DFT results

According to PBEsol, PbZn2CdSe2Te2 (space group Cm, no. 8) has a theoretical density of 6.618 g/cm^3, a nearest-neighbor distance averaged over all atoms of 2.569 angstrom, an a of 15.22 angstrom, a lattice constant b of 4.253 angstrom, a unit-cell edge length c of 6.770 angstrom and a ∠(a, c) of the conventional cell of 98.50 degrees.

At the r²SCAN level, Ta2Nb2CN (space group P3m1) (+2% biaxial strain in the (0001) plane, other dimensions held) shows a softest optical mode frequency at q = 0 (negative if unstable) of 67.26 1/cm.

At the HSE06 level, MgCu2SnTe3Se (space group Cm) shows an electron band mass of 0.12 m₀.

At the r²SCAN level, half-Heusler HfIrAs shows a maximum zone-centre vibrational frequency of the computational cell of 215.1 1/cm.

According to rVV10, ordered WIn0.5Ga0.5O4 (space group Imm2, no. 44) (remark: doubtful: it includes the strain energy of another functional's geometry) has an E_form of -1.98 eV per atom.

At the r²SCAN level, Al3NAs2 (space group I-4m2, no. 119) (under biaxial strain of +3% in the (001) plane) shows a strain perpendicular to the (001) plane of -3.526 %.

At the PET-OMat-S (machine-learned potential) level, ordered MgTe0.5Se0.5 (space group Pmc21, no. 26) shows an E_mix (ref. MgTe and MgSe, both P63mc) of 11.01 meV atom⁻¹.

According to BLYP, 1T-PdSe2 (space group P-3m1) (at 20 GPa) has a softest optical mode frequency at q = 0 (negative if unstable) of 109.6 1/cm.

According to r²SCAN, intermetallic LaHf2Cd3In6 (space group C2/m, no. 12) (using the LaHf2Zn3In6 cell parameters) has a nearest-neighbor distance averaged over all atoms of 3.017 angstrom and an average nearest-neighbor distance at the 12-coordinate Cd site of 3.116 angstrom.

According to evGW@r2SCAN, 2H-tungsten diselenide (space group P63/mmc, no. 194) (biaxially strained by +4.5% in the (0001) plane, cell otherwise fixed) has a calculated bandgap of 0.98 eV. As measured, unstrained WSe2 (P63/mmc) has a band gap of 1.22 eV (indirect).

At the optB88-vdW level, strontium hexafluorozirconate (space group Fm-3m, no. 225) (remark: doubtful) shows a hole effective mass (harmonic mean over directions) of 6.060 m₀.

According to r²SCAN, BaAl2Se2Te2 (space group Cccm, no. 66) has a V/N of 33.0 Å³ per atom.

At the HSE06 level, intermetallic ScPdGa (space group P-6m2, no. 187) shows a density of electronic states g(E) within roughly 0.2 eV on either side of the Fermi level of 0.423 states/eV per atom, an average Fermi velocity of 5.816 10⁵ m/s, an arithmetic mean of the Voigt and Reuss shear moduli of 43.47 GPa, an isotropic Young's modulus in the Voigt–Reuss–Hill (VRH) scheme of 115.2 GPa, an elastic tensor component C11 of 211.5 GPa and an elastic tensor component C12 of 125.8 GPa.

According to r²SCAN, B2PAs (space group P-4m2, no. 115) (under an applied pressure of 8 GPa) has an a of 3.241 angstrom, a unit-cell edge length c of 4.590 angstrom, a theoretical density of 4.391 g/cm^3, a nearest-neighbor distance averaged over all atoms of 1.969 angstrom, a minimum distance from As to its nearest neighbors of 2.021 angstrom and a largest As–ligand distance in the first coordination shell of 2.021 angstrom.

At the HLE16 level, cesium potassium silver arsenide (CsKAgAs) (space group Ama2, no. 40) shows a mean high-frequency relative permittivity of 5.109 and a mean long-wavelength refractive index of 2.260.

At the HSE06 level, barium platinum nickel arsenide (BaPtNiAs2) (space group I-4m2, no. 119) shows a V/N of 21.4 Å³ per atom.

At the HSE03 level, PtPbAsO6 (space group P312, no. 149) shows a bulk elastic modulus of 130 GPa.

At the r²SCAN level, HgGa4Sb4Te (space group R3m, no. 160) (uniaxially strained by +2% along [11-20]) shows a strain energy of 2.677 meV atom⁻¹ and a uniaxial stress (tension positive) of 1.406 GPa.

At the LDA level, zinc-blende cadmium selenide (biaxially strained by -3% in the (110) plane, cell otherwise fixed) shows a softest optical mode frequency at q = 0 (negative if unstable) of 194.8 1/cm.

At the r²SCAN level, RbScSe2 (space group R-3m) shows a static ε_r of 13.5.

According to rVV10, HfZrTiSSe5 (space group P1) has a V/N of 24.4 Å³ per atom.

At the PBEsol level, Hg3PbS4 (space group P-43m) shows a V/N of 27.5 Å³ per atom.

At the HSE06 level, lanthanum nickel zinc silicide (La2NiZnSi2) (space group Pmm2, no. 25) shows a calculated bandgap of 0.00 eV.

At the r²SCAN level, GaAsSSe3 (space group P1) (remark: without LO-TO splitting) shows a highest phonon wavenumber at q = 0 (without LO–TO splitting) of 383 1/cm.

According to HSE06, intermetallic PdCu4 (space group I4/m, no. 87) has an elastic tensor component C33 of 167.3 GPa, an elastic tensor component C44 of 65.60 GPa, a Poisson's ratio ν_H in the Hill approximation of 0.357, a polycrystalline longitudinal sound velocity of 4.524 km/s, a speed of sound (shear waves, polycrystal) of 2.133 km/s and a θ_D from elastic constants of 306.7 K.

At the DD-RSH-CAM level, BAlAs2 (space group Pmm2, no. 25) (under biaxial strain of +1.5% in the (001) plane) shows a calculated E_g^dir of 0.872 eV.

According to r²SCAN, intermetallic Li2PtGa (space group F-43m, no. 216) has an a of 6.015 angstrom, a theoretical density of 8.506 g/cm^3 and a nearest-neighbor distance averaged over all atoms of 2.605 angstrom. Experimentally, it has a = 6.069 Å (diffraction).

According to HSE06, Cu2AuAsSe4 (space group I-42m, no. 121) has a maximum zone-centre vibrational frequency of the computational cell of 269.0 1/cm.

At the EV93 level, BSeCl (space group Amm2, no. 38) (uniaxially strained by +2% along [010]) shows a calculated bandgap of 2.16 eV.

At the TM level, vanadium aluminum germanide (V6AlGe) (space group Amm2, no. 38) (remark: doubtful: the cell isn't fully relaxed) shows a calculated bandgap of 0.00 eV.

According to PET-OMAD-S (machine-learned potential), gold copper gallium oxide (AuCuGa2O4) (space group P-6m2, no. 187) (under an applied pressure of 4 GPa) has a softest optical mode frequency at q = 0 (negative if unstable) of 47.02 1/cm.

At the r2SCAN+D3(BJ) level, RhCuAl4 (space group P3m1) shows a density of electronic states g(E) within roughly 0.2 eV on either side of the Fermi level of 0.375 states/eV per atom, a Drude plasma energy ħω_p averaged over directions of 6.795 eV, a basal-plane Drude plasma energy ħω_p of 6.746 eV, a ħω_p,c of 6.893 eV, a ρ × λ (directional average) of 9.778 10⁻¹⁶ Ω m² and a basal-plane resistivity scaling figure of merit (ρ_0λ) of 9.848 10⁻¹⁶ Ω m².